Co2CrFe3O8 (space group #166) | SevenNet-0 (machine-learned potential) (remark: not the ground state) | volume: 11.1 Å³ per atom
β-MgCl2 (space group #164) | rVV10 | volume: 22.3 Å³ per atom; vs experimental value: volume 22.68 Å³/atom (diffraction)
WSnTe4 (space group #74) | GGA-PBEsol | volume: 30.8 Å³ per atom
Cs2TiBrI4Cl (space group #8) | PET-MAD-S 1.6+D3(BJ) (machine-learned potential) | volume: 38.6 Å³ per atom
RuPt2RhNi2 (space group #5) | GGA-PBEsol | volume: 13.1 Å³ per atom
Fe3Ni2 (space group I4/mmm) | PET-OMat-S (machine-learned potential) | volume: 11.3 Å³ per atom
AuCuSn2 (space group Imm2) | GGA-PBEsol | volume: 20.4 Å³ per atom
ordered Ge0.5Si0.5O2 (space group #14) | GGA-PBE | volume: 8.9 Å³ per atom